Simulation summary

tetragonal Ru₂CeSi₂ (#139) was studied in GGA-PBE, where its volume equals 17.4 Å^3/atom. Experimentally, it has a volume of 17.15 Å³/atom (diffraction).
rhombohedral Ga₄In₃Sb₇ (#160) was studied in PET-OMAD-S (machine-learned potential), where its volume equals 31.1 Å^3/atom.
CaCu5-type Co₅La (-0.75% (0001) biaxial strain) was studied in MACE-MPA-0 (machine-learned potential), where its volume equals 14.5 Å^3/atom. Experimentally, unstrained Co5La (P6/mmm) has a volume of 14.96 Å³/atom (diffraction).
Within GGA-PBE, tetragonal NbTiN₂ (#123) (uniaxial strain ε = +0.8% along [001]) is found to have a volume of 10.4 Å^3/atom.
Within PBE+D3(BJ), Au4Ga4S3Se5 (P3m1) is found to have a volume of 24.5 Å^3/atom.
natrite (Na₂CO₃) (-1% (010) biaxial strain) was studied in PET-MAD-S 1.6 (machine-learned potential), where its volume equals 11.0 Å^3/atom. Experiment gives unstrained Na2CO3 (C2/m) a volume of 11.39 Å³/atom (110 K, diffraction).
rhombohedral Pt₃Mg₂O₈ (#166) (+2% (101̄0) biaxial strain) was studied in GGA-PBEsol, where its volume equals 12.0 Å^3/atom.
monoclinic PtSnSe₄ (#10) (-0.5% (100) biaxial strain) was studied in rev-vdW-DF2, where its volume equals 23.3 Å^3/atom.
monoclinic ZrHf₃S₅Se₃ (#6) (uniaxial strain ε = +4.5% along [100]) was studied in DFT-LDA, where its volume equals 22.0 Å^3/atom.
Within MACE-MPA-0+D3(BJ) (machine-learned potential), tetragonal TiHfSr₂O₆ (#87) (+0.75% (001) biaxial strain) is found to have a volume of 13.0 Å^3/atom.
Within PET-OMAD-S (machine-learned potential), tetragonal NbAlSr₂O₆ (#123) is found to have a volume of 11.9 Å^3/atom.
orthorhombic Zn₄PbSe₅ (#44) was studied in DFT-LDA, where its volume equals 24.1 Å^3/atom.
Within DFT-LDA, Hg2SeTe (P3m1) (-2.4% uniaxial strain along [11-20]) is found to have a volume of 30.8 Å^3/atom.
D03 W₃Ta was studied in GGA-PBEsol, where its volume equals 16.0 Å^3/atom.
hexagonal CuAg₂Co (#187) (-0.5% (0001) biaxial strain) was studied in GGA-PBE, where its volume equals 14.7 Å^3/atom.
Within GGA-PBEsol, orthorhombic Zn₂MgTe₃ (#44) is found to have a volume of 29.7 Å^3/atom.
Within DFT-LDA, monoclinic GaIn₂Se₃ (#12) (-4.5% (001) biaxial strain) is found to have a volume of 24.9 Å^3/atom.
monoclinic ordered Sn₀.₂₅Si₀.₂₅Ge₀.₅ (#8) was studied in GGA-PBE, where its volume equals 25.8 Å^3/atom.
Within MACE-MPA-0 (machine-learned potential), rhombohedral Ni₃IrSi₈ (#166) is found to have a volume of 14.0 Å^3/atom.
trigonal ZnCd₂S₂Se (#156) was studied in Stillinger-Weber (force field), where its volume equals 24.0 Å^3/atom.
Ba3Cd2Sb4 (C2/m) (+1% uniaxial strain along [010]) was studied in WC, where its volume equals 33.9 Å^3/atom. Measurements on unstrained Ba3Cd2Sb4 (C2/m) find a volume of 34.31 Å³/atom (120 K, diffraction).
orthorhombic Ti₂LaNaO₆ (#38) (-1.2% (010) biaxial strain) was studied in GGA-PBEsol, where its volume equals 11.4 Å^3/atom.
Within GGA-PBEsol, tetragonal TaGe₂ (#139) (pressure: 9 GPa) is found to have a volume of 16.3 Å^3/atom. When TaGe2 (P6222) at ambient pressure is measured, the volume is 15.79 Å³/atom (diffraction).
LiSiNO (Pca21) was studied in r2SCAN+D3(BJ)-ATM, where its volume equals 9.7 Å^3/atom.